{"formula": "Sc2NbVAl4Sb4", "sg": "#21", "xc": "PBEsol", "volume [Å³ per atom]": 19.0}
{"formula": "FeB-type YNi", "xc": "SevenNet-0 (machine-learned potential)", "volume [Å³ per atom]": 20.2, "measured": "volume = 20.34 Å³/atom (diffraction)"}
{"formula": "TaVO5", "sg": "P21/m", "xc": "CHGNet 0.3.0 (machine-learned potential)", "volume [Å³ per atom]": 13.4, "measured": "TaVO5 (Pnma): volume = 16.19 Å³/atom (diffraction)"}
{"formula": "Th3Sc", "sg": "#221", "xc": "PET-MAD-S 1.6 (machine-learned potential)", "volume [Å³ per atom]": 28.6}
{"formula": "CdZn3O4", "sg": "Cm", "xc": "PBEsol", "volume [Å³ per atom]": 12.9}
{"formula": "In4GaAs2Bi3", "sg": "#119", "xc": "PBE", "volume [Å³ per atom]": 34.3}
{"formula": "Li4NaAg3S4", "sg": "#215", "xc": "PBE", "volume [Å³ per atom]": 18.5}
{"formula": "tin antimonide (SnSb)", "sg": "#123", "xc": "PBE", "volume [Å³ per atom]": 29.5, "measured": "SnSb (Fm-3m): volume = 28.79 Å³/atom (diffraction)"}
{"formula": "TaNbO5", "sg": "P21/m", "xc": "CHGNet 0.3.0+D3(BJ) (machine-learned potential)", "volume [Å³ per atom]": 14.2}
{"formula": "TaNb5N6", "sg": "P-62m", "xc": "PBEsol", "volume [Å³ per atom]": 10.4}
{"formula": "In5AlP6", "sg": "#6", "xc": "PBE", "volume [Å³ per atom]": 25.4}
{"formula": "Sc2InCu3O6", "sg": "#12", "xc": "LDA+U", "volume [Å³ per atom]": 12.6}
{"formula": "titanium (Ti)", "sg": "#63", "xc": "PET-OMat-S (machine-learned potential)", "volume [Å³ per atom]": 17.3, "measured": "Ti (P63/mmc): volume = 17.66 Å³/atom (diffraction)"}
{"formula": "ordered NbWS2.5Te1.5", "sg": "#6", "xc": "r2SCAN+D3(BJ)", "volume [Å³ per atom]": 21.9}
{"formula": "ordered Co2Hf0.5Zr0.5Si0.5Ge1.5", "sg": "#38", "xc": "PBE", "volume [Å³ per atom]": 14.5}
{"formula": "VMnCrAlO6", "sg": "#146", "xc": "PBE", "volume [Å³ per atom]": 9.9}
{"formula": "calcite (calcium carbonate)", "xc": "PBE+D3", "volume [Å³ per atom]": 12.5, "measured": "volume = 12.25 Å³/atom (295 K, diffraction)"}
{"formula": "ZrNbO4", "sg": "P-4m2", "xc": "MACE-MPA-0 (machine-learned potential)", "volume [Å³ per atom]": 11.3}
{"formula": "FeNi2LiAl2", "sg": "Pm", "xc": "MACE-MPA-0 (machine-learned potential)", "volume [Å³ per atom]": 11.9}
{"formula": "SnSi2Ge3", "sg": "#156", "xc": "r²SCAN", "volume [Å³ per atom]": 23.7}
{"formula": "CoNiSi", "sg": "#62", "xc": "SevenNet-l3i5 (machine-learned potential)", "volume [Å³ per atom]": 10.7}
{"formula": "Pb4TeS3", "sg": "Pm-3m", "xc": "PW91", "volume [Å³ per atom]": 29.3}
{"formula": "K4PbO4", "sg": "#2", "xc": "PBEsol", "volume [Å³ per atom]": 20.7, "measured": "volume = 20.79 Å³/atom (diffraction)"}
{"formula": "ordered Hf0.75Zr0.25SiC2", "sg": "#8", "xc": "PET-MAD-S 1.6 (machine-learned potential)", "volume [Å³ per atom]": 12.7}
{"formula": "rock-salt SnSe", "sg": "Fm-3m", "xc": "PET-MAD-S 1.6 (machine-learned potential)", "volume [Å³ per atom]": 27.4, "measured": "volume = 27.27 Å³/atom (diffraction)"}
{"formula": "Hf3NbN4", "sg": "#12", "xc": "PBE", "volume [Å³ per atom]": 11.5}
{"formula": "ordered Sn0.5Ge0.5", "sg": "#69", "xc": "PBE", "volume [Å³ per atom]": 24.0}
{"formula": "Sb2STe2", "sg": "#12", "xc": "PBE", "volume [Å³ per atom]": 32.4}
{"formula": "W2Re", "sg": "Fmmm", "xc": "PET-OMat-S (machine-learned potential)", "volume [Å³ per atom]": 15.8}
{"formula": "ordered In0.5Sc0.5N", "sg": "#33", "xc": "PBEsol", "volume [Å³ per atom]": 14.7}
{"formula": "TaGa2Ag", "sg": "#69", "xc": "PBE", "volume [Å³ per atom]": 17.1}
{"formula": "MoSi", "sg": "#187", "xc": "PBEsol", "volume [Å³ per atom]": 14.5}